HSE06 hybrid DFT run on CdHgZn6Se8 (space group P3m1) finished: computed Eg (direct) = 1.250 eV
DD-r²SCANH run on Cd2SiO4 (space group #121) finished: computed Eg (direct) = 5.726 eV
evGW@r²SCAN run on KIrS2 (space group #160), +3% uniaxial deformation along [0001], cell otherwise fixed finished: computed Eg (direct) = 2.373 eV
HISS run on Al2S2ClBr (space group Cm) finished: computed Eg (direct) = 5.031 eV
r2SCAN meta-GGA run on Na3Ag3Sb2 (space group R-3m), +1% uniaxial strain along [0001] finished: computed Eg (direct) = 0.869 eV
optB86b-vdW run on Cu2AlBS4 (space group I-4), +1.6% biaxial strain in the (001) plane finished: computed Eg (direct) = 1.854 eV
HSE06 hybrid DFT run on AlSi2HS (space group #156) finished: computed Eg (direct) = 2.227 eV
DFT-LDA run on Na2Be2PAs (space group P-6m2) finished: computed Eg (direct) = 1.331 eV
HSE06 hybrid DFT run on Al3AsSb2 (space group #44) finished: computed Eg (direct) = 1.797 eV
BLYP run on Ge6Se5Te (space group #12) finished: computed Eg (direct) = 0.484 eV
HSE06 hybrid DFT run on Mg3BN3 (space group #123), +2% uniaxial deformation along [001], cell otherwise fixed finished: computed Eg (direct) = 1.675 eV
r²SCAN50 run on α-SrSiO3 (space group C2/c), -0.8% biaxial strain in the (100) plane finished: computed Eg (direct) = 9.746 eV
r²SCAN+rVV10 run on ordered In0.5Ga0.25Al0.25P (space group #115) finished: computed Eg (direct) = 1.727 eV
r²SCAN+rVV10 run on AlB3N4 (space group #8), uniaxially strained by +0.8% along [100] finished: computed Eg (direct) = 3.606 eV
DFT (PBEsol) run on B-V2O5 (space group #15) finished: computed Eg (direct) = 1.458 eV [observed: V2O5 (Pmmn): smallest direct gap = 2.3 eV (powder, diffuse reflectance)]
GLLB-SC run on ordered Ba0.25Sr0.5Ca0.25Se (space group #65), -0.75% (010) biaxial strain finished: computed Eg (direct) = 4.054 eV